Computed values

We ran HSEsol on an ultrathin sheet of GeO (germanium monoxide) and found that its computed minimum direct band gap is 3.259 eV.
Measurements on SiC (cubic, F-43m) find a smallest direct gap of 6.0 eV (300 K). We ran GW (G₀W₀@PBE) on SiC (silicon carbide) (No. 156) and found that its computed minimum direct band gap is 3.096 eV.
When Rb5PI2 (P4/mmm) (at 2 GPa) is calculated with PBE+D3, the computed minimum direct band gap is 1.281 eV.
When GaIn2P3 (No. 8) ((001)-plane biaxial strain: -1.5%, cell clamped out of plane) is calculated with LDA, the computed minimum direct band gap is 0.851 eV.
We ran HSE06 on ZrSiC2 (No. 186) and found that its computed minimum direct band gap is 1.585 eV.
We ran PBE0 on cubic rubidium lead iodide and found that its computed minimum direct band gap is 2.672 eV.
We ran HSE06@PBE on ordered In0.75Ga0.25Te0.5Se0.5 (No. 156) ((0001)-plane biaxial strain: +2.4%, cell clamped out of plane) (remark: doubtful: a single step from semilocal orbitals may not be sound here) and found that its computed minimum direct band gap is 0.434 eV.
We ran r2SCAN on Pb4SSe3 (P4/mmm) (-4.5% uniaxial strain along [001], other dimensions held) and found that its computed minimum direct band gap is 0.394 eV.
We ran HSE06@PBE on Cd2MgS3 (No. 186) (under 3 GPa pressure) and found that its computed minimum direct band gap is 2.698 eV.
Experiment gives SrO (Fm-3m) a smallest direct gap of 5.79 eV (at X, at an unstated temperature, by optical measurements, on a single crystal). We ran PBE+D3 on rocksalt strontium oxide (No. 225) (under 20 GPa pressure) (remark: doubtful) and found that its computed minimum direct band gap is 3.130 eV.
When Cd4Mg2Se3Te3 (No. 156) is calculated with HSE06@PBE, the computed minimum direct band gap is 1.300 eV.
In experiments on CdS (F-43m), the band gap is 2.42 eV (sphalerite, 298 K). We ran PBEsol0 on zincblende cadmium sulphide (No. 216) and found that its computed minimum direct band gap is 2.680 eV.